DFT results

With r2SCAN+D3(BJ), we obtain for Ga₂Sb₂SeSTe₄ [P2/m, #10] a ΔEf of -0.22 eV atom⁻¹. Calculations on BaZnSi₃ [I4̄m2, #119] with optB86b-vdW yield a DOS within ~0.2 eV of EF of 0.359 states/eV per atom. Calculations on YSc₂S₃ [P3̄m1, #164] with DFT-HSE06 (remark: without LO-TO splitting) yield a highest optical phonon frequency at Γ of 317 1/cm. With r2SCAN+SOC, we obtain for Sr₂ZnCd₃Ge₂Si₂ [C2, #5] a DOS within ~0.4 eV of EF of 0.229 states/eV per atom. Calculations on Ti₂CuAl₃ [R3̄m, #166] (+0.75% biaxial strain in the (11-20) plane) with r2SCAN+D3(BJ) yield a cell volume per atom of 15.0 A^3/atom. With MACE-MPA-0 (machine-learned potential), we obtain for CdSe [P42/mnm] (+1.2% shear strain between [110] and [001]) (remark: without LO-TO splitting) a highest optical phonon frequency at Γ of 178 1/cm. With DFT-r2SCAN, we obtain for Si₃GeO₈ [Pmmm, #47] (remark: without LO-TO splitting) a highest optical phonon frequency at Γ of 946 1/cm. Calculations on Cs3KAu2P2 [Pm] with DFT-HSE06 (remark: doubtful) yield an electron effective mass m* of 0.39 mₑ. Calculations on Mg₃ZnS₂Te₂ [C2, #5] with DFT-PBEsol yield an average electronic part of the relative permittivity of 5.649 and a directionally averaged long-wavelength refractive index of 2.377. Calculations on Ta3W2Ru [P4/mmm] with SevenNet-0 (machine-learned potential) yield a shear modulus (VRH average) of 37.37 GPa, an E_Hill of 106.8 GPa, an elastic stiffness c11 of 297.1 GPa, an elastic stiffness c12 of 228.9 GPa, an elastic stiffness c13 of 227.4 GPa and an elastic stiffness c33 of 281.1 GPa. With DFT-r2SCAN, we obtain for Zr₃Mg₂ [R3̄m, #166] (on the lattice of Ti3Mg2) (remark: without LO-TO splitting) a highest optical phonon frequency at Γ of 368 1/cm. With DFT-r2SCAN, we obtain for Al3BSb3As [Amm2] a ρ of 4.435 g/cc, an average nearest-neighbor distance ⟨dNN⟩ of 2.393 Å, a cell length a of 4.098 Å, a unit-cell parameter b of 8.275 Å, a cell parameter along the c axis of 11.75 Å and a mean nearest-neighbor distance dNN(Sb) of 2.355 Å. Calculations on LaLuNb₂O₈ [I4̄, #82] with DFT-PBEsol yield a cell volume per atom of 12.7 A^3/atom. Calculations on InGaS₂ [R3m, #160] with DFT (LDA) yield a calculated lowest direct bandgap of 0.909 eV. With PBEsol+D3(BJ), we obtain for LaCu₂Al [R3̄m, #166] a cell volume per atom of 18.2 A^3/atom. With DFT (LDA), we obtain for Al₂TeSe [R3m, #160] (on the lattice of Ga2TeSe) a calculated lowest direct bandgap of 0.836 eV. With DFT-HSE06, we obtain for Sc₆AlN₇ [Immm, #71] (remark: without LO-TO splitting) a highest optical phonon frequency at Γ of 733 1/cm. With r2SCAN-L, we obtain for Nb3Mo2Pd [P4/mmm] (remark: doubtful: it includes the strain energy of another functional's geometry) a ΔEf of -0.12 eV atom⁻¹. With rev-vdW-DF2, we obtain for Hf₃TaN₄ [Pmm2, #25] (+2.25% uniaxial strain along [100]) a DOS within ~0.2 eV of EF of 0.310 states/eV per atom. Calculations on MgB₂GeO₆ [R3̄, #148] with r2SCAN+rVV10 yield a cell volume per atom of 8.6 A^3/atom. Calculations on Ti₃ZnAl₃Si₂ [P6̄2m, #189] with DFT-PBEsol yield a lowest Γ-point phonon frequency excluding acoustic modes (imaginary reported as negative) of 154.0 1/cm. Calculations on Ca₄AuCu [I422, #97] with DFT-PBEsol yield a DOS within ~0.2 eV of EF of 0.732 states/eV per atom. With optB86b-vdW, we obtain for Al3GaSnAs2Se [Cm] an orientationally averaged effective hole mass (harmonic average) of 0.461 mₑ. Calculations on Y₂Ga₂AlN₅ [R3m, #160] with DFT-PBEsol yield a calculated Eg of 1.42 eV. With DFT (LDA), we obtain for Y₂Ga₃Al₃ [Pmmm, #47] a cell volume per atom of 18.1 A^3/atom. With DFT-PBEsol, we obtain for Sc3AgGa2 [P4/mmm] (remark: without LO-TO splitting) a highest optical phonon frequency at Γ of 227 1/cm. With DFT-PBEsol, we obtain for NbPdGe [P63mc] (remark: without LO-TO splitting) a highest optical phonon frequency at Γ of 248 1/cm. Calculations on KAuO2 [Cmcm] with DFT-r2SCAN yield a ΔEf of -0.90 eV atom⁻¹. With DFT-PBEsol, we obtain for RbScO2 [P63/mmc] a cell volume per atom of 14.3 A^3/atom. In experiments on it, the volume is 14.63 Å³/atom (diffraction). Calculations on Hf2InN [P63/mmc] (+1% biaxial strain in the (11-20) plane) with DFT-HSE06 yield a calculated Eg of 0.00 eV. Calculations on barium hexafluorosilicate [R3̄m, #166] with TM yield a cell volume per atom of 12.8 A^3/atom. When it is measured, the volume is 13.08 Å³/atom (diffraction). Calculations on KSnFI₂ [P2₁/m, #11] with r2SCAN+D3(BJ) yield a ΔEf of -1.75 eV atom⁻¹.